Simulation summary

Task: estimate the r2SCAN+D4 result for GaS (gallium sulfide) (Pnnm, No. 58) (+2% uniaxial strain along [100]).
Answer: E_strain 0.200 meV/atom and applied uniaxial stress (σ > 0 for tension) 0.156 GPa

Q: What does HSE06 give for Au4Se4IBr3 (P1)?
A: The theoretical lowest direct band-gap energy E_dir is 1.286 eV.

Q: What does HSE06 give for GaAl₂As₃ (gallium aluminum arsenide) (Imm2, No. 44)?
A: The theoretical band gap E_g is 2.10 eV.

Q: What does N12 give for SnSiO₄ (I-4, No. 82) (-1.2% uniaxial strain along [100])?
A: The E_strain is 0.585 meV/atom and the applied uniaxial stress (σ > 0 for tension) is -0.479 GPa.

In experiments on unstrained Ag2GeS3 (Cmc21), the band gap is 2.04 eV (powder, UV-vis diffuse reflectance).
Q: What does MGGAC give for Ag₂GeS₃ (Cc, No. 9) (+0.5% biaxial strain in the (010) plane)?
A: The theoretical band gap E_g is 1.33 eV.

Task: estimate the r²SCAN result for InAlSe2 (R3m).
Answer: single-crystal elastic constant C44 23.64 GPa, ν_H 0.258, v_L (polycrystal) 4.048 km s⁻¹, S-wave velocity of the polycrystalline material 2.311 km s⁻¹ and Debye temperature Θ_D from the average sound velocity 267.6 K

Q: What does HSE06 give for the Ta-Cr-Cu compound Ta₂CrCu (Fm-3m, No. 225) (remark: without LO-TO splitting)?
A: The maximum zone-center phonon frequency (no LO-TO splitting) is 255 cm-1.

Q: What does LDA give for Li2AlH5 (P4/mmm)?
A: The formation enthalpy is -0.25 eV atom⁻¹.

Q: What does LDA give for MgZr3N (Pm-3m) (remark: without LO-TO splitting)?
A: The maximum zone-center phonon frequency (no LO-TO splitting) is 558 cm-1.

Task: estimate the HSEsol result for the Nb-W compound NbW (Pm-3m, No. 221).
Answer: DOS within ~0.2 eV of E_F 0.605 states/eV per atom and average electron speed at the Fermi level 8.067 10⁵ m/s

Task: estimate the optB88-vdW result for Zr₂PdSb₃ (zirconium palladium antimonide) (P-4m2, No. 115).
Answer: formation enthalpy -0.60 eV atom⁻¹

Experimentally, unstrained V2O5 (Pmmn) has a static permittivity of 13.8.
Task: estimate the r²SCAN result for alpha-V₂O₅ (Pmmn, No. 59) (+2.25% shear strain between [010] and [100]).
Answer: static dielectric constant ε_0 16.6

Task: estimate the SevenNet-l3i5 (machine-learned potential) result for LaScIn₂O₆ (lanthanum scandium indium oxide) (R-3, No. 148).
Answer: single-crystal elastic constant C44 39.12 GPa, ν_H 0.306, v_L (polycrystal) 5.760 km s⁻¹, S-wave velocity of the polycrystalline material 3.044 km s⁻¹ and Debye temperature Θ_D from the average sound velocity 406.5 K

Task: estimate the HSE06 result for the Ca-Zr-Pd compound CaZr₂Pd₂ (I4/mmm, No. 139).
Answer: formation enthalpy -0.48 eV atom⁻¹

Task: estimate the PBEsol result for ZnGa4P4S (R3m) (remark: without LO-TO splitting).
Answer: maximum zone-center phonon frequency (no LO-TO splitting) 378 cm-1

In experiments on unstrained ScNbO4 (monoclinic wolframite-type, P2/c), the band gap is 4.8 eV (powder, UV-vis diffuse reflectance).
Task: estimate the HSE06 result for ScNbO4 (I41/amd) (on the lattice of ScVO4).
Answer: theoretical lowest direct band-gap energy E_dir 5.292 eV